Simulation summary

Formula & Symmetry & System & lab value & Method & Remark & Atomic volume [Å3/atom] \\
\hline
Al3P2As & P3m1 & (0001) biaxial strain, ε = -2.4% & - & GFN1-xTB (tight binding) & - & 20.7 \\
ordered Mo0.5W0.5S3 & P4mm & - & - & PET-MAD-S 1.6 (machine-learned potential) & doubtful: it relaxed to a cell whose proportions differ from the given one's by over 8% & 28.1 \\
AgCu2Al & R-3m & at 16 GPa & - & GGA-PBE & - & 12.7 \\
Li2HgSiTe4 & I-42m & - & - & GGA-PBEsol & - & 29.7 \\
NbTi3C4 & R-3m & (0001) biaxial strain, ε = -2% & - & MACE-MPA-0 (machine-learned potential) & - & 10.2 \\
Rh2O3(III)-type In2O3 & - & - & In2O3 (R-3c): volume 12.61 Å³/atom (diffraction) & PET-MAD-S 1.6 (machine-learned potential) & - & 12.5 \\
LiScS2 & P3m1 & - & - & PBE+D3(BJ) & - & 20.3 \\
vacancy-ordered double perovskite K2PtBr6 & Fm-3m & - & volume 30.80 Å³/atom (diffraction) & GGA-PBEsol & - & 29.8 \\
ordered PtNi3Ge0.5Si3.5 & Pm & (001) biaxial strain, ε = -2% & - & GGA-PBE & - & 13.0 \\
InTaN2O & C2/m & at 6 GPa & - & GGA-PBEsol & - & 11.8 \\
OsPAs & Pmn2_1 & pressure: 8 GPa & - & GGA-PBE & - & 15.5 \\
GaAlNAs & Pmm2 & - & - & LDA & - & 15.7 \\
V5Ni3Ga18 & Cm & - & - & GGA-PBE & - & 15.9 \\
PdSe2 & Pa-3 & - & PdSe2 (Pbca): volume 21.20 Å³/atom (diffraction) & PET-MAD-S 1.6 (machine-learned potential) & - & 20.5 \\
ordered BaHf0.5Zr0.5O3 & P4/mmm & - & - & GGA-PBE & - & 15.0 \\
TlMnLaMoO6 & F-43m & - & - & GGA-PBE & - & 12.8 \\
Sc3BSn & Pm-3m & +2% uniaxial strain parallel to [111] & unstrained Sc3BSn (Pm-3m): volume 19.10 Å³/atom (diffraction) & GGA-PBEsol & - & 19.7 \\
Sn2Si6C7Ge & P3m1 & (0001) biaxial strain, ε = +0.8% & - & GFN1-xTB (tight binding) & - & 13.0 \\
zinc-blende AlP & F-43m & - & - & GGA-PBE & - & 20.9 \\
Li4PCl & R-3m & (0001) biaxial strain, ε = +2% & - & GGA-PBEsol & - & 18.6 \\
La2AuSn3Si3 & Amm2 & pressure: 1 GPa & - & MACE-MPA-0 (machine-learned potential) & - & 24.1 \\
TaMo2N3 & P-3m1 & at 6 GPa & - & r²SCAN & - & 10.2 \\
AgNiAsCl & R3m & pressure: 10 GPa & - & GGA-PBEsol & - & 15.5 \\
ilmenite-type MgGeO3 & R-3 & - & volume 9.67 Å³/atom (diffraction) & optB88-vdW & - & 10.2 \\
ordered Si0.5Sn0.5 & P-3m1 & - & - & GFN1-xTB (tight binding) & - & 26.4 \\
Cs2AuInBr6 & Fm-3m & - & - & PBE+D3(BJ) & - & 33.6 \\
Ti3HfCN3 & R3m & +2% biaxial strain in the (0001) plane & - & GGA-PBE & - & 10.6 \\
ordered Sn0.25Si0.75C & Amm2 & +0.8% uniaxial strain parallel to [100] & - & r²SCAN & - & 11.8 \\
CsRbLi4Cl6 & C2/m & (001) biaxial strain, ε = -1% & - & SevenNet-l3i5 (machine-learned potential) & - & 24.2 \\
ordered Hg0.5Cd0.5S0.5Te0.5 & R3m & (10-10) biaxial strain, ε = -0.75% & - & LDA & - & 28.6 \\
ordered Si0.5Ge0.5 & Pmma & (100) biaxial strain, ε = +2.4% & - & Tersoff (force field) & - & 22.0 \\
Ti2NbN3 & C2/m & ordering with C2/m symmetry, 50% of pairs unlike & - & SevenNet-0 (machine-learned potential) & - & 10.1 \\